First-principles data

KSb(PO4)2 (R-3), temperature: 300; Boltzmann equation in r²SCAN; mean κ_lat at room temperature obtained by solving the phonon Boltzmann equation with r2SCAN force constants 2.22 W m⁻¹ K⁻¹; lattice thermal conductivity along the least conductive direction at room temperature (r2SCAN) 0.94 W m⁻¹ K⁻¹; lattice thermal conductivity anisotropy κ_max/κ_min at room temperature (r2SCAN) 3.0; mean relative phonon linewidth at room temperature (r2SCAN) 3.5 %; fraction of the phonon thermal conductivity carried by interband tunneling at room temperature (r2SCAN BTE) 11 %
Ta3Fe2OsSb3 (I-4m2), temperature: 300; Boltzmann equation in r²SCAN; mean κ_lat at room temperature obtained by solving the phonon Boltzmann equation with r2SCAN force constants 16.32 W m⁻¹ K⁻¹
Na₃K₃Sb₂ (P2₁/m), temperature: 300; Boltzmann equation in r²SCAN+rVV10; mean κ_lat at room temperature obtained by solving the phonon Boltzmann equation with r2SCAN force constants 0.70 W m⁻¹ K⁻¹; smallest principal value of the lattice thermal conductivity tensor at room temperature from the Boltzmann transport equation with r²SCAN 0.57 W m⁻¹ K⁻¹; κ_L,max/κ_L,min at room temperature (r2SCAN, BTE) 1.45
VBe₂N₃ (Cmc2₁), temperature: 300, grain: 20; Boltzmann equation in r²SCAN; mean κ_lat at room temperature obtained by solving the phonon Boltzmann equation with r2SCAN force constants 56.22 W m⁻¹ K⁻¹; smallest principal value of the lattice thermal conductivity tensor at room temperature from the Boltzmann transport equation with r²SCAN 54.11 W m⁻¹ K⁻¹; κ_L,max/κ_L,min at room temperature (r2SCAN, BTE) 1.08; r2SCAN BTE mode-averaged phonon linewidth normalized by frequency at room temperature 0.4 %; fraction of the phonon thermal conductivity carried by interband tunneling at room temperature (r2SCAN BTE) 0.0 %; κ_L (r2SCAN, T = 300 K, grain size 20 nm) 13.3 W m⁻¹ K⁻¹
K₂Se (Pnma), temperature: 300; Boltzmann equation in r²SCAN; mean κ_lat at room temperature obtained by solving the phonon Boltzmann equation with r2SCAN force constants 0.66 W m⁻¹ K⁻¹
scheelite-type WPbO₄ (I4₁/a), temperature: 300; Boltzmann equation in r²SCAN; mean κ_lat at room temperature obtained by solving the phonon Boltzmann equation with r2SCAN force constants 1.44 W m⁻¹ K⁻¹; smallest principal value of the lattice thermal conductivity tensor at room temperature from the Boltzmann transport equation with r²SCAN 1.33 W m⁻¹ K⁻¹; κ_L,max/κ_L,min at room temperature (r2SCAN, BTE) 1.12
NaTaW2S6 (P-62m), temperature: 300; Boltzmann equation in r²SCAN; mean κ_lat at room temperature obtained by solving the phonon Boltzmann equation with r2SCAN force constants 13.03 W m⁻¹ K⁻¹
AgNa₂KO₂ (Pnnm); Boltzmann equation in r²SCAN; mean κ_lat at room temperature obtained by solving the phonon Boltzmann equation with r2SCAN force constants 2.71 W m⁻¹ K⁻¹
CaZnNBr (Cmcm), temperature: 300; Boltzmann equation in r²SCAN; mean κ_lat at room temperature obtained by solving the phonon Boltzmann equation with r2SCAN force constants 6.88 W m⁻¹ K⁻¹
Li₂TeO₄ (P4₁22), temperature: 300; Boltzmann equation in r²SCAN; mean κ_lat at room temperature obtained by solving the phonon Boltzmann equation with r2SCAN force constants 4.02 W m⁻¹ K⁻¹; lattice thermal conductivity along the least conductive direction at room temperature (r2SCAN) 4.00 W m⁻¹ K⁻¹; lattice thermal conductivity anisotropy κ_max/κ_min at room temperature (r2SCAN) 1.0; mean relative phonon linewidth at room temperature (r2SCAN) 2.7 %; fraction of the phonon thermal conductivity carried by interband tunneling at room temperature (r2SCAN BTE) 12 %
LuAlB2O6 (C2/c), temperature: 300, grain: 20; Boltzmann equation in r²SCAN; mean κ_lat at room temperature obtained by solving the phonon Boltzmann equation with r2SCAN force constants 11.20 W m⁻¹ K⁻¹; smallest principal value of the lattice thermal conductivity tensor at room temperature from the Boltzmann transport equation with r²SCAN 10.01 W m⁻¹ K⁻¹; κ_L,max/κ_L,min at room temperature (r2SCAN, BTE) 1.21; r2SCAN BTE mode-averaged phonon linewidth normalized by frequency at room temperature 1.2 %; fraction of the phonon thermal conductivity carried by interband tunneling at room temperature (r2SCAN BTE) 5 %; κ_L (r2SCAN, T = 300 K, grain size 20 nm) 4.3 W m⁻¹ K⁻¹
LuOBr (P4/nmm), temperature: 300; Boltzmann equation in r²SCAN+rVV10; mean κ_lat at room temperature obtained by solving the phonon Boltzmann equation with r2SCAN force constants 5.42 W m⁻¹ K⁻¹; smallest principal value of the lattice thermal conductivity tensor at room temperature from the Boltzmann transport equation with r²SCAN 0.75 W m⁻¹ K⁻¹; κ_L,max/κ_L,min (r2SCAN+vdW, 300 K) 10.4; mean relative phonon linewidth at room temperature (dispersion-corrected r2SCAN) 1.9 %; fraction of the phonon thermal conductivity carried by interband tunneling at room temperature (r2SCAN BTE) 2 %
Al₂NiSrO₆ (P3̄1m), temperature: 300; Boltzmann equation in r²SCAN+U; mean κ_lat at room temperature obtained by solving the phonon Boltzmann equation with r2SCAN force constants 23.48 W m⁻¹ K⁻¹
InLi₃K₂O₄ (P2₁/c); Boltzmann equation in r²SCAN; mean κ_lat at room temperature obtained by solving the phonon Boltzmann equation with r2SCAN force constants 1.61 W m⁻¹ K⁻¹; κ_L,max/κ_L,min at room temperature (r2SCAN, BTE) 1.83; smallest principal value of the lattice thermal conductivity tensor at room temperature from the Boltzmann transport equation with r²SCAN 1.16 W m⁻¹ K⁻¹; mean relative phonon linewidth at room temperature (r2SCAN) 5.1 %
Na4UO5 (I4/m), temperature: 300; Boltzmann equation in r²SCAN; mean κ_lat at room temperature obtained by solving the phonon Boltzmann equation with r2SCAN force constants 5.52 W m⁻¹ K⁻¹; lattice thermal conductivity along the least conductive direction at room temperature (r2SCAN) 4.95 W m⁻¹ K⁻¹; lattice thermal conductivity anisotropy κ_max/κ_min at room temperature (r2SCAN) 1.3; mean relative phonon linewidth at room temperature (r2SCAN) 3.2 %; fraction of the phonon thermal conductivity carried by interband tunneling at room temperature (r2SCAN BTE) 6 %
Al₃ScO₃N₂ (P6₃mc), temperature: 300, grain: 20; Boltzmann equation in r²SCAN; mean κ_lat at room temperature obtained by solving the phonon Boltzmann equation with r2SCAN force constants 25.28 W m⁻¹ K⁻¹; smallest principal value of the lattice thermal conductivity tensor at room temperature from the Boltzmann transport equation with r²SCAN 19.29 W m⁻¹ K⁻¹; κ_L,max/κ_L,min at room temperature (r2SCAN, BTE) 1.47; r2SCAN BTE mode-averaged phonon linewidth normalized by frequency at room temperature 1.5 %; fraction of the phonon thermal conductivity carried by interband tunneling at room temperature (r2SCAN BTE) 2 %; κ_L (r2SCAN, T = 300 K, grain size 20 nm) 8.5 W m⁻¹ K⁻¹
CuBiSe₂ (Pnma); Boltzmann equation in r²SCAN+rVV10; mean κ_lat at room temperature obtained by solving the phonon Boltzmann equation with r2SCAN force constants 1.49 W m⁻¹ K⁻¹; smallest principal value of the lattice thermal conductivity tensor at room temperature from the Boltzmann transport equation with r²SCAN 0.78 W m⁻¹ K⁻¹; κ_L,max/κ_L,min at room temperature (r2SCAN, BTE) 2.83
PbSrO₃ (Cmcm), temperature: 300; Boltzmann equation in r²SCAN; mean κ_lat at room temperature obtained by solving the phonon Boltzmann equation with r2SCAN force constants 8.35 W m⁻¹ K⁻¹
perovskite WLaN₃, temperature: 300, grain: 50; Boltzmann equation in r²SCAN; mean κ_lat at room temperature obtained by solving the phonon Boltzmann equation with r2SCAN force constants 7.53 W m⁻¹ K⁻¹; κ_L (r2SCAN, T = 300 K, grain size 50 nm) 5.1 W m⁻¹ K⁻¹
TaOI₂ (C2/m), temperature: 300; Boltzmann equation in r²SCAN+rVV10; mean κ_lat at room temperature obtained by solving the phonon Boltzmann equation with r2SCAN force constants 12.41 W m⁻¹ K⁻¹
hexagonal YPO4 (P6222), temperature: 300; Boltzmann equation in r²SCAN; mean κ_lat at room temperature obtained by solving the phonon Boltzmann equation with r2SCAN force constants 3.55 W m⁻¹ K⁻¹ [experiment: YPO4 (I41/amd): thermal conductivity 12.02 W/(m K) (polycrystal, 98% dense, 293 K, from thermal diffusivity and specific heat)]
NaCs₃Ge₄ (Cmcm), temperature: 300; Boltzmann equation in r²SCAN; mean κ_lat at room temperature obtained by solving the phonon Boltzmann equation with r2SCAN force constants 0.33 W m⁻¹ K⁻¹
delafossite AlCuO₂ (R3̄m), temperature: 300; Boltzmann equation in r²SCAN; mean κ_lat at room temperature obtained by solving the phonon Boltzmann equation with r2SCAN force constants 61.52 W m⁻¹ K⁻¹ [experiment: thermal conductivity 3.5 W/(m K) (delafossite, 298 K, bulk material)]
Zr₂N₂Se (P6₃/mmc), temperature: 300; Boltzmann equation in r²SCAN; mean κ_lat at room temperature obtained by solving the phonon Boltzmann equation with r2SCAN force constants 18.25 W m⁻¹ K⁻¹; lattice thermal conductivity along the least conductive direction at room temperature (r2SCAN) 12.21 W m⁻¹ K⁻¹; lattice thermal conductivity anisotropy κ_max/κ_min at room temperature (r2SCAN) 1.7; mean relative phonon linewidth at room temperature (r2SCAN) 0.9 %; fraction of the phonon thermal conductivity carried by interband tunneling at room temperature (r2SCAN BTE) 1 %